First-principles data

According to r2SCAN meta-GGA, Cd$_{3}$BeS$_{4}$ in I$\bar{4}$2m has an electronic part of the relative permittivity at the r²SCAN level of 5.43.

At the DFT (PBEsol) level, Sn$_{3}$Te$_{4}$(0001) in R$\bar{3}$m shows a surface energy per unit area of 0.11 J m-2.

At the HSE06 hybrid DFT level, Cu$_{2}$ZnSnS$_{4}$ (copper zinc tin sulfide) in Pc shows a theoretical direct band gap of 1.35 eV and a theoretical E$_{g}$ (with SOC) of 1.34 eV.

In the lab, ZnS (F-43m) shows a static permittivity of 8.9 (300 K, oscillator fit to infrared reflectivity). At the B3LYP level, ZnS (zinc(II) sulfide) in R3m shows a static k value of 8.8.

At the Boltzmann equation in r²SCAN+rVV10 level, ottemannite ditin trisulfide shows a relative coherence contribution to the lattice thermal conductivity at 300 K (BTE, r2SCAN) of 8.00 %, an anisotropy factor κ$_{lat}$(max)/κ$_{lat}$(min) at T = 300 K from the BTE with the r2SCAN meta-GGA of 5.83, a smallest principal value of the lattice thermal conductivity tensor at 300 K from the Boltzmann transport equation with r²SCAN of 0.77 W/m·K, an average phonon linewidth-to-frequency ratio at 300 K from the Boltzmann transport equation with r2SCAN of 2.40 % and a r2SCAN BTE lattice thermal conductivity at 300 K, averaged over x, y and z of 2.09 W/m·K.

According to Meep, on r²SCAN+rVV10, Y$_{5}$Se$_{7}$ in C2/m has a contrast of the reticle's dense line/space pattern of 96.9 % and a mask ΔBF between two pitches of 5.9 nm.

According to r2SCAN meta-GGA, Zr$_{2}$Fe$_{3}$Si(10$\bar{1}$3) in P6$_{3}$/mmc has a surface energy per unit area of 2.37 J m-2.

According to r2SCAN meta-GGA, Ca$_{2}$AgGa$_{3}$ in Cm has an incompressibility of 57 GPa.

According to r²SCAN+rVV10, CdPb2Bi2 in I4/mmm has an E$_{f}$ of 0.22 eV/atom.

At the phonons alone in r²SCAN, at 300 K level, LaCo$_{2}$B$_{2}$ in I4/mmm shows a conduction-electron mean free path at 300 K calculated with r2SCAN plus any correction for spin-orbit interaction of 6.9 nm and a ρ$_{ph}$(300 K) from r2SCAN with any SOC correction of 23.23 μΩ cm.

According to r²SCAN+D4, HfGeTe$_{3}$ in Pnma has an incompressibility of 19 GPa.

According to r²SCAN+rVV10, LiCa2CuN2 in P42/mnm has an incompressibility of 84 GPa.

According to r²SCAN+rVV10, Ge2Sb2S5 in P-3m1 has an E$_{f}$ of -0.18 eV/atom.

At the r2SCAN meta-GGA level, LaIrSn in P$\bar{6}$2m shows an imaginary part of the interband dielectric function averaged over 800–2500 nm of 22.0, a ⟨σ$_{abs}$⟩/V over the 700–1350 nm band for a small sphere in H₂O of 5.5 μm² per μm³ and a ⟨σ$_{abs}$⟩/V over the 400–700 nm band for a small sphere in H₂O of 11.2 μm² per μm³.

At the Boltzmann equation in r²SCAN level, orthorhombic yttrium trifluoride shows a relative coherence contribution to the lattice thermal conductivity at 300 K (BTE, r2SCAN) of 12.42 %, an anisotropy factor κ$_{lat}$(max)/κ$_{lat}$(min) at T = 300 K from the BTE with the r2SCAN meta-GGA of 1.59, a smallest principal value of the lattice thermal conductivity tensor at 300 K from the Boltzmann transport equation with r²SCAN of 3.16 W/m·K, an average phonon linewidth-to-frequency ratio at 300 K from the Boltzmann transport equation with r2SCAN of 2.54 %, a r2SCAN BTE lattice thermal conductivity at 300 K, averaged over x, y and z of 4.37 W/m·K and a mean phonon thermal conductivity κ$_{ph}$ at 300 K and 20 nm grain size calculated with the r2SCAN functional of 2.73 W/m·K.

At the r2SCAN meta-GGA level, Pd$_{2}$CuCd in I4/mmm shows a crystallographic density D$_{x}$ of 10.68 g/cc, a formation energy ΔE$_{cp}$ relative to the most competing phases of 19 meV/atom, an E$_{coh}$ per atom of 3.58 eV/atom and a DOS at E$_{F}$ of 0.23 per eV per atom.

At the r2SCAN meta-GGA level, MgGa$_{2}$Te$_{4}$(100) in I$\bar{4}$ shows a surface energy per unit area of 0.42 J m-2.

At the r2SCAN meta-GGA level, KMgBO$_{3}$ in P2$_{1}$3 shows a κ$_{lat}$ along the a axis at 300 K from the phonon Boltzmann equation in r2SCAN of 2.43 W/m·K, a r2SCAN lattice thermal conductivity κ$_{L}$ in the b direction at 300 K from the phonon Boltzmann equation of 2.43 W/m·K, a lattice thermal conductivity along [001] at 300 K obtained by solving the BTE with r2SCAN force constants of 2.43 W/m·K, a thermal-conductivity-weighted median phonon mean free path at 300 K from r2SCAN BTE calculations of 14.5 nm, a directionally averaged lattice thermal conductivity κ$_{l}$ at 300 K for a monoisotopic composition (Peierls–Boltzmann equation, r2SCAN) of 2.45 W/m·K and a four-phonon scattering rate of heat-carrying phonons normalized to their total rate at 300 K (Boltzmann equation, r2SCAN functional) of 11.5 %.

According to r²SCAN+U with independent particles and HSE06's gap, where absorption reaches 1 per μm, Cu$_{3}$ZnV$_{4}$O$_{14}$ in P1 (gap: HSE06, wavelength: 589, thickness: 500) (remark: by direct transitions alone, 0.30 eV above the indirect gap) has an absorption onset (α = 1 μm⁻¹) of 3.65 eV.

Experimentally, Zn2SiO4 (willemite, R-3) has a density of 4.04 g/cm³ (specific gravity of natural mineral). According to r2SCAN meta-GGA, zinc orthosilicate-II has a crystallographic density D$_{x}$ of 4.67 g/cc, a formation energy ΔE$_{cp}$ relative to the most competing phases of 16 meV/atom and an E$_{coh}$ per atom of 4.96 eV/atom.

At the r2SCAN meta-GGA level, SrMo5O8 in P21/c shows an electronic part of the relative permittivity at the r²SCAN level of 12.59.

At the r2SCAN meta-GGA level, Ba2Si5N8 in Pmn21 shows an electronic part of the relative permittivity at the r²SCAN level of 4.61.

According to r2SCAN meta-GGA, CdGa4Sb4S in R3m has a κ$_{lat}$ along the a axis at 300 K from the phonon Boltzmann equation in r2SCAN of 13.78 W/m·K, a r2SCAN lattice thermal conductivity κ$_{L}$ in the b direction at 300 K from the phonon Boltzmann equation of 13.78 W/m·K, a lattice thermal conductivity along [001] at 300 K obtained by solving the BTE with r2SCAN force constants of 9.08 W/m·K, a thermal-conductivity-weighted median phonon mean free path at 300 K from r2SCAN BTE calculations of 157.1 nm, a directionally averaged lattice thermal conductivity κ$_{l}$ at 300 K for a monoisotopic composition (Peierls–Boltzmann equation, r2SCAN) of 12.42 W/m·K and a four-phonon scattering rate of heat-carrying phonons normalized to their total rate at 300 K (Boltzmann equation, r2SCAN functional) of 15.7 %.

At the HSE06 hybrid DFT level, CuAlP$_{2}$Se$_{6}$ in R3 shows a theoretical bandgap energy of 1.89 eV.

At the r²SCAN+rVV10 level, Te$_{3}$SeO$_{8}$ in P$\bar{1}$ shows a modulus of rigidity (G) of 21 GPa and a Young's modulus of 55 GPa.

At the r2SCAN meta-GGA level, Sr2ZnO3 in C2/c shows a κ$_{lat}$ along the a axis at 300 K from the phonon Boltzmann equation in r2SCAN of 1.60 W/m·K, a r2SCAN lattice thermal conductivity κ$_{L}$ in the b direction at 300 K from the phonon Boltzmann equation of 2.13 W/m·K, a lattice thermal conductivity along [001] at 300 K obtained by solving the BTE with r2SCAN force constants of 2.18 W/m·K, a thermal-conductivity-weighted median phonon mean free path at 300 K from r2SCAN BTE calculations of 18.5 nm, a directionally averaged lattice thermal conductivity κ$_{l}$ at 300 K for a monoisotopic composition (Peierls–Boltzmann equation, r2SCAN) of 1.98 W/m·K and a four-phonon scattering rate of heat-carrying phonons normalized to their total rate at 300 K (Boltzmann equation, r2SCAN functional) of 13.9 %.

At the r²SCAN+rVV10 level, In4SbSe3 in I4/mmm shows a net magnetic moment μ of 0.00 μ_B/atom.

At the r2SCAN meta-GGA level, the (010) surface of Mg2Nb2O7 in C2/m shows an ionisation energy of 7.35 eV.

According to perturbation theory (r²SCAN), ordered Mg$_{0.75}$Hg$_{0.25}$Se in P$\bar{4}$3m has an ε$_{∞}$ used in AMSET of 5.3.

According to vdW-DF-cx, AuTl$_{2}$Bi in Cmcm has a net magnetic moment μ of 0.00 μ_B/atom.

According to AMSET without the carriers' screening of phonons (r²SCAN's bands fitted to HSE06's, with spin-orbit coupling), Ag$_{2}$MgSiSe$_{4}$ in I$\bar{4}$2m has a fraction of electron scattering due to polar phonons in the pure crystal at 600 K of 94 %, an n-type power factor anisotropy at 600 K (AMSET, best-axis peak over worst-axis value at the same doping) of 1.1, an AMSET power factor at 600 K and optimal electron doping along the most favourable axis of 4.7 μW/(cm K²), an electron conductivity σ$_{n}$ at 600 K (10¹⁹ electrons/cm³, AMSET) of 128 S/cm and a μ$_{n}$ from AMSET at 600 K and 10¹⁹ electrons/cm³ of 80 cm2/V·s.

According to r2SCAN meta-GGA, Co$_{3}$Al$_{2}$B$_{2}$(21$\bar{1}$) in P2/m has a work function Φ of 4.85 eV.